Calculated properties

Measurements on FePt (P4/mmm) find a = 2.724, c = 3.72 Å (diffraction). Measurements on FePt (tetraferroplatinum, P4/mmm) find a density of 15.07 g/cm³. PBEsol gives fct iron platinum a unit-cell edge length a of 2.685 angstrom, a lattice constant c of 3.718 angstrom, a mass density of 15.54 g/cc, an average nearest-neighbour interatomic distance of 2.657 angstrom and an average nearest-neighbor distance around Fe (CN = 12) of 2.667 angstrom. Measurements on GaCo (Pm-3m) find a = 2.878 Å (diffraction). r²SCAN predicts that B2 GaCo in Pm3̄m, #221 has a unit-cell edge length a of 2.844 angstrom, a mass density of 9.289 g/cc, an average nearest-neighbour interatomic distance of 2.463 angstrom, a shortest Co–neighbor distance in the first coordination shell of 2.463 angstrom and a longest center-to-vertex distance in the Co coordination polyhedron of 2.463 angstrom.